First-principles data

## NiPt in No. 129
DFT-PBE results
net spin moment: 0.47 μ_B/atom
expt.: NiPt (disordered, Fm-3m): saturation moment per atom = 0.25 μB (disordered, vibrating sample magnetometer)

## C2SiZr in No. 186, (0001)-plane biaxial strain: -1.2%
DFT-PBEsol results
calculated lowest direct bandgap: 0.793 eV

## CuPt-ordered InP0.5As0.5, (0001)-plane biaxial strain: -2%
DFT-PBEsol results
atomic volume: 25.9 Å^3/atom

## In3Al4NAs6 in R3m
DFT-PBEsol results
heat of formation: -0.18 eV/atom

## ordered Ga0.5Al0.5N in No. 156
DFT (r2SCAN) results
calculated bandgap: 3.38 eV

## tetragonal LiO2Y
DFT-PBEsol results
heat of formation: -3.02 eV/atom

## magnesium metatitanate (MgTiO3) in No. 99
PBE+U results
CBM effective mass: 0.54 m_0

## ordered PtS0.5Se0.5Te in No. 6, (001)-plane biaxial strain: +1%
optB88-vdW results
calculated bandgap: 0.00 eV

## O3-sodium cobalt oxide in No. 166, -4.5% [0001] uniaxial strain, lateral dimensions fixed
DFT-PBEsol results
remark: doubtful
average high-frequency dielectric constant: 8.229
zero-frequency electronic refractive index (directional average): 2.869

## ordered ZnSe0.5Te0.5 in No. 160
DFT (r2SCAN) results
atomic volume: 25.6 Å^3/atom

## nickel(II) oxide (NiO) in No. 166
DFT (r2SCAN) results
heat of formation: -1.17 eV/atom
expt.: formation enthalpy = -239.7 kJ/mol, or -1.242 eV/atom (powder, 298 K, experimental value from Kubaschewski's thermochemical tables)

## beta-Si3N4 in P63/m, started as P63/m
DFT-PBE results
remark: without LO-TO splitting
highest Γ-point phonon frequency: 1027 cm-1
expt.: highest zone-centre phonon = 1047 cm⁻¹ (Raman)

## Al2Ga in No. 164
PBE+D3(BJ) results
heat of formation: 0.01 eV/atom

## AsNaZn in No. 129, (001)-plane biaxial strain: +1.5%
DFT-PBEsol results
length of lattice vector a: 4.186 Å
lattice constant c: 6.979 Å
calculated density: 4.435 g cm⁻³
average nearest-neighbor distance: 2.729 Å
shortest As–neighbor distance in the first coordination shell: 2.582 Å
d_max from As to its first coordination shell: 2.582 Å
expt.: unstrained AsNaZn (C38, P4/nmm): a = 4.176, c = 7.088 Å

## CdCu5O6 in Cm
DFT-PBEsol results
atomic volume: 11.6 Å^3/atom

## Al3Co in No. 221
SCAN results
DOS near E_F (about ±0.2 eV): 0.339 states/eV per atom
mean carrier speed at the Fermi energy: 5.968 10⁵ m/s